DFT results

KNaGdNbO5 in P4/nmm by r2SCAN => computed VBM–CBM gap 3.61 eV
BaPaIr2 in Pmmn by r2SCAN => computed VBM–CBM gap 0.00 eV
K2S in Fm-3m by HSE06 => computed VBM–CBM gap 3.31 eV
I1 Lu1 S1 in No. 59 by HSE06 => computed VBM–CBM gap 3.41 eV
α-LiAlO$_2$ by HSE06 => computed VBM–CBM gap 8.43 eV
Mg1 O6 Pb2 W1 in No. 225 by HSE06 with spin-orbit coupling => computed VBM–CBM gap 3.42 eV
Li1 Mg1 O4 V1 in No. 63 by HSE06 => computed VBM–CBM gap 5.04 eV; vs experimental value: band gap = 3.43 eV (powder, UV-Vis diffuse reflectance)
ScNi4Sn in F-43m by r2SCAN => computed VBM–CBM gap 0.00 eV
Ir2O3 in R-3c by r2SCAN => computed VBM–CBM gap 1.26 eV
Gd2Ir6C in Fm-3m by r2SCAN => computed VBM–CBM gap 0.00 eV
O6 S1 Y2 in No. 15 by DD-r2SCANH with spin-orbit coupling => computed VBM–CBM gap 8.49 eV
Cl4 K2 Pt1 in No. 123 by HSE06 => computed VBM–CBM gap 3.29 eV
InCl in Cm by r2SCAN => computed VBM–CBM gap 2.02 eV
Ba1 H1 Sb1 Yb1 in No. 129 by HSE06 => computed VBM–CBM gap 0.67 eV
hcp Pb in No. 194 by r2SCAN => computed VBM–CBM gap 0.00 eV; vs experimental value: Pb (phase not stated): band gap = 0 eV (a metal, no gap)
In1 K2 O4 Y1 in No. 10, start: r²SCAN by GW (G0W0@r2SCAN) => computed VBM–CBM gap 4.71 eV
Hf1 Re1 Si2 in No. 55 by r2SCAN => computed VBM–CBM gap 0.00 eV
Sr2NiNbO6 in I4/m by r2SCAN => computed VBM–CBM gap 0.00 eV
Ca1 Se2 Sn1 in No. 166 by HSE06 => computed VBM–CBM gap 1.44 eV
I1 Na1 O6 Pb1 in No. 149 by HSE06+D3 => computed VBM–CBM gap 3.21 eV
Bi2 O2 Se1 in No. 139 by HSE06 => computed VBM–CBM gap 1.14 eV
NbOI2 in C2 by HSE06+D3 => computed VBM–CBM gap 1.72 eV; vs experimental value: NbOI2 (C2): optical gap = 1.74 eV (nanostructure, 100 nm, optical absorption)
Na1 O3 Pa1 in No. 62 by r2SCAN => computed VBM–CBM gap 3.49 eV
CaNiBi in P63/mmc by r2SCAN+rVV10 => computed VBM–CBM gap 0.00 eV
K1 O2 Sc1 in No. 166 by HSE06 => computed VBM–CBM gap 5.36 eV
α-NaAlO$_2$ in No. 166 by HSE06 => computed VBM–CBM gap 6.86 eV
CsVTeO5 in P21/c by r2SCAN => computed VBM–CBM gap 3.49 eV
I-Cu$_2$WS$_4$ by HSE06+D3 => computed VBM–CBM gap 2.27 eV; vs experimental value: band gap = 2.1 eV (powder, diffuse reflectance)
CsZr2AsTe2 in P-3m1 by r2SCAN => computed VBM–CBM gap 0.00 eV
Cl9 Rb3 Sb2 in No. 164 by HSE06 => computed VBM–CBM gap 2.82 eV
Al2 Pt1 Sr1 in No. 63 by PBEsol => computed VBM–CBM gap 0.00 eV
As1 O5 V1 in No. 5 by HSE06 => computed VBM–CBM gap 3.65 eV